Within revTPSS, rhodochrosite (MnCO3) [R-3c] is found to have a V/N of 10.3 A^3/atom. When it is measured, the volume is 10.32 Å³/atom (diffraction).
rock-salt CsF was studied in r2SCAN+D4, where its enthalpy of formation equals -2.88 eV atom⁻¹. Experimentally, CsF (Fm-3m) has a formation enthalpy of -530.8 kJ/mol (B1, 298 K).
Tl3PS4 [Pnma] was studied in PBEsol, where its enthalpy of formation equals -0.41 eV atom⁻¹.
Within PBE, spinel NiCr₂O₄ [Fd-3m] is found to have a B_0 of 179 GPa. When NiCr2O4 (I41/amd) is measured, the bulk modulus is 183 GPa (powder, 300 K, synchrotron XRD in helium-loaded diamond-anvil cell).
Fe2TiO4 [Imma] was studied in optB86b-vdW, where its V/N equals 10.6 A^3/atom. When Fe2TiO4 (Fd-3m) is measured, the volume is 11.14 Å³/atom (diffraction).
CsCdInTe₃ [C2/c] was studied in vdW-DF-cx, where its lattice parameter along the a axis equals 12.535 Å, its cell length b equals 12.531 Å, its unit-cell parameter c equals 24.539 Å and its unit cell parameter beta equals 97.36 °.
hexagonal P₄O₁₀ was studied in PET-MAD (a learned potential that was trained on r2SCAN), at its own relaxed structure and not DFT's, where its enthalpy of formation equals -2.07 eV atom⁻¹. In the lab, it shows a formation enthalpy of -713.2 kcal/mol (hexagonal (H form), 298 K).
Within optB86b-vdW, L12 YPd₃ is found to have a net magnetic moment μ of 0.00 μB/atom.
Within AM05, fct FePt is found to have a V/N of 13.3 A^3/atom. In experiments on FePt (P4/mmm), the volume is 13.80 Å³/atom (diffraction).
Within r2SCAN+rVV10, CsCl-type TiRu is found to have a V/N of 14.3 A^3/atom. In the lab, it shows a volume of 14.47 Å³/atom (diffraction).
Within LAK, cubic KNbO₃ is found to have a lattice parameter along the a axis of 4.019 Å. In experiments on KNbO3 (Pm-3m), a = 4.007 Å (cubic perovskite).
Ti₂SnC MAX phase was studied in LDA, where its V/N equals 14.2 A^3/atom.
rock-salt KBr [Fm-3m] was studied in BLYP, where its enthalpy of formation equals -1.87 eV atom⁻¹. Measurements on KBr (Fm-3m) find a formation enthalpy of -392.17 kJ/mol (298 K).
FeV2O4 [Fd-3m] was studied in r2SCAN+D4, where its lattice parameter along the a axis equals 8.355 Å. Measurements on it find a = 8.445 Å (powder XRD).
alpha-Bi₂Mo₃O₁₂ was studied in r2SCANh, where its total (electronic + ionic) dielectric constant equals 23.8. Experiment gives it a static permittivity of 19 (ceramic, at microwave frequency).
Within PBEsol, Reuss's bound at 300 K, on the crystal relaxed again in that, skutterudite RhSb₃ is found to have a B_0 of 97 GPa. In experiments on it, the bulk modulus is 95 GPa (skutterudite).
Within PBE+D3, ScCo₂ [Fd-3m] is found to have an enthalpy of formation of -0.39 eV atom⁻¹. In the lab, ScCo2 (Fd-3m) shows a formation enthalpy of -97.5 kJ/mol (give or take 0.022, by direct synthesis calorimetry).
Within r²SCAN, Li2BeF4 [R-3] is found to have a V/N of 10.7 A^3/atom. Measurements on Li2BeF4 (R-3) find a volume of 10.82 Å³/atom (diffraction).
Within RPBE, GaBr3 [P21/c] (remark: it relaxed far from the starting structure) is found to have a lattice parameter along the a axis of 10.103 Å, a cell length b of 7.154 Å, a unit-cell parameter c of 13.198 Å and a unit cell parameter beta of 109.87 °.
Within revPBE+D3, BaMnO₃ [P6₃mc] is found to have an enthalpy of formation of -2.32 eV atom⁻¹.
Within HSEsol, CsCl-type TlBr is found to have a TO phonon frequency at Γ of 35.7 cm⁻¹. Experimentally, it has a zone-centre TO phonon of 43 cm⁻¹ (infrared reflectivity oscillator fit).
alpha-Y was studied in MS2, where its spin magnetic moment of Y equals 0.34 Bohr magnetons.
Within PBEsol, cubic TiBr₄ is found to have a calculated minimum vertical gap between the valence and conduction bands of 2.76 eV.
Within PBEsol with ACBN0's U's, Rb₃Ta₂AsS₁₁ [Cc] (on the r2SCAN+rVV10 structure) is found to have a calculated band gap of 2.27 eV. As measured, Rb3Ta2AsS11 (Cc) has an optical gap of 2.21 eV (powder, electronic absorption spectroscopy).